Calculated properties

InK$_{2}$CsF$_{4}$ [Cm]
functional: r2SCAN
atomic volume: 22.8 A^3/atom

Fe$_{4}$Cr$_{3}$VTa$_{8}$ [P4/mmm]
functional: PBEsol
atomic volume: 14.1 A^3/atom

CuAg$_{4}$S$_{2}$ [R$\bar{3}$m]
functional: PET-MAD-S 1.6 (machine-learned potential)
atomic volume: 18.3 A^3/atom

HgAg$_{2}$GeSe$_{3}$Te [Cm]
functional: MACE-MPA-0 (machine-learned potential)
atomic volume: 29.0 A^3/atom

PbTe [P6$_{3}$/mmc]
functional: HSE06
atomic volume: 35.1 A^3/atom
lab value: PbTe (Fm-3m): volume 29.18 Å³/atom (diffraction)

InSc3O6 [Cm]
functional: MACE-MPA-0 (machine-learned potential)
atomic volume: 12.7 A^3/atom

Zn$_{2}$ZrMg [Fm$\bar{3}$m]
functional: PET-MAD-S 1.6 (machine-learned potential)
atomic volume: 17.3 A^3/atom

ZnBaOS [P3m1]
functional: r2SCAN
atomic volume: 21.4 A^3/atom
lab value: ZnBaOS (Cmcm): volume 19.47 Å³/atom (240 K, diffraction)

Bi$_{2}$Sc$_{6}$SbSe$_{3}$ [C2/m]
functional: r2SCAN
atomic volume: 23.3 A^3/atom

In$_{2}$Sc$_{2}$S [R$\bar{3}$m]
functional: PBEsol
atomic volume: 21.8 A^3/atom

TiV3C2AsP [Cm]
functional: PBEsol
atomic volume: 11.5 A^3/atom

TaMoSi2C4 [P3m1]
functional: PBEsol
atomic volume: 11.7 A^3/atom